Simulation summary

According to PET-MAD-S 1.6 (machine-learned potential), PtPdNi2Si4 [Pm, #6] (+1.5% axial strain in the [010] direction) has a V/N of 13.6 Å3/atom.
At the r2SCAN meta-GGA level, HgAsNI2 [Amm2, #38] shows an electron band mass of 0.83 m_0.
According to BLYP, Mo2GeSi3 [Amm2] (remark: doubtful) has a near-Fermi-level density of states (DOS, window half-width ≈ 0.2 eV) of 0.119 states/eV per atom.
Experiment gives Mg (P63/mmc) at ambient pressure a band gap of 0 eV (a metal, no gap). At the PW91 level, hcp Mg (pressurized to 3 GPa) shows a theoretical band gap Eg of 0.00 eV.
At the DFT (PBE) level, Ba2TiSnO6 [P4/mmm, #123] shows a lowest ω_opt(Γ) (< 0 if imaginary) of -307.1 cm^-1 and an ε∞ (isotropic average) of 5.459.
At the PET-OMAD-S (machine-learned potential) level, LiYAuP2 [Pmmm, #47] (remark: without LO-TO splitting) shows an ω_max(Γ) of 458 cm^-1.
According to DFT (PBE), CoFe2 [Fmmm, #69] (under biaxial strain of -3% in the (001) plane, other dimensions fixed) (remark: doubtful) has a near-Fermi-level density of states (DOS, window half-width ≈ 0.2 eV) of 0.687 states/eV per atom.
At the Tersoff (force field) level, SiGe3 [P-6m2, #187] (+2% uniaxial deformation along [1-100], cell otherwise fixed) shows a lowest ω_opt(Γ) (< 0 if imaginary) of 74.89 cm^-1.
Measurements on NaCl (Fm-3m) find a volume of 22.43 Å³/atom (diffraction). At the r2SCAN meta-GGA level, rock-salt NaCl [Fm-3m] shows a V/N of 21.8 Å3/atom.
At the MACE-MPA-0 (machine-learned potential) level, AgNa7O4 [R-3m] shows a C11 of 42.45 GPa, a C12 of 30.80 GPa, a C13 of 25.31 GPa, a C33 of 48.38 GPa and a C44 of -0.61 GPa.
At the HSE06@PBE level, AlSbO4 [P3121] (+1.5% biaxial strain in the (0001) plane) shows a theoretical smallest valence-to-conduction band gap at the same k-point of 4.496 eV.
At the DFT (PBEsol) level, ZnSiN2 [P3m1, #156] (+1% axial strain in the [0001] direction) shows a lowest ω_opt(Γ) (< 0 if imaginary) of 163.1 cm^-1.
According to PET-OMat-S (machine-learned potential), Al3InP4 [Amm2] (+0.75% uniaxial strain along [100]) has an energy difference ΔE with respect to the unstrained lattice of 0.417 meV/atom and a uniaxial stress (+ tensile, − compressive) of 0.801 GPa.
At the TPSS level, W2Re [Fmmm] (+1% biaxial strain in the (001) plane) shows a near-Fermi-level density of states (DOS, window half-width ≈ 0.2 eV) of 0.758 states/eV per atom and an average electron speed at the Fermi level of 6.641 10⁵ m/s.
At the r²SCAN+D3(BJ) level, PbZnTe2 [P-4m2, #115] (remark: doubtful: it includes the strain energy of another functional's geometry) shows a formation energy of -0.30 eV/atom.
At the HSE06 hybrid DFT level, MnZnS2 [Cm, #8] ((010) in-plane biaxial strain of -1%) shows a theoretical band gap Eg of 3.27 eV.